Simulation summary

tetragonal Nb5W4 intermetallic (I4/mmm)
functional: PET-OMAD-S (machine-learned potential)
volume: 17 Å³/atom

hexagonal CHF3 (P6_3), pressurized to 3 GPa
functional: HSE06+D3
theoretical band gap: 12.0 eV

Sc3Rh2Ag3 (P-62m), on the lattice of Sc3Co2Ag3
functional: GGA-PBEsol
density of states within about 0.2 eV of the Fermi level: 0.523 states/eV per atom

tetragonal BaNaSeF (P4/nmm)
functional: GGA-PBEsol
formation energy: -2.4 eV/atom

cubic HfFe4Ag intermetallic (F-43m)
functional: GGA-PBEsol
elastic constant C44: 113.0 GPa
largest spin moment on one atom: 1.750 μB
Poisson's ratio (Hill average): 0.261
longitudinal speed of sound in a polycrystal: 5.282 km/s
transverse speed of sound in a polycrystal: 3.002 km/s
elastic Debye temperature: 422.4 K

orthorhombic W3C2 (tungsten carbide) (Cmcm)
functional: SevenNet-0 (machine-learned potential)
formation energy: -0.1 eV/atom

rhombohedral ZnIn2GeO6 (R3), -2.4% uniaxial deformation along [0001]
functional: MN15
theoretical band gap: 5.3 eV

Np2Ni2In (P4/mbm), +1.2% uniaxial strain along [110]
functional: GGA-PBEsol
remark: not the ground state
density of states within about 0.2 eV of the Fermi level: 3.144 states/eV per atom
spin polarisation near the Fermi level: 77.89 %
largest spin moment on one atom: 3.154 μB
energy relative to the unstrained cell: 0.622 meV/atom
uniaxial stress, positive in tension: 0.737 GPa

tetragonal HgI (mercury iodide) (I4/mmm), pressurized to 1 GPa
functional: r2SCAN+D3(BJ)
mean electron effective mass: 0.19 m_e

monoclinic Mg2Ta2O7 (magnesium tantalum oxide) (C2/m)
functional: SG4
hole mass (harmonic mean over directions): 1.613 m_e

monoclinic Tl2SiS3 (C2/m)
functional: HSE
formation energy: -0.6 eV/atom

cubic PuSb (plutonium antimonide) (Fm-3m), ε_biax = +0.75% in the (001) plane
functional: mBEEF
net magnetic moment: 2.5 μB/atom
measured: unstrained PuSb (Fm-3m): net moment = 0.335 μB/atom (by magnetisation measurements)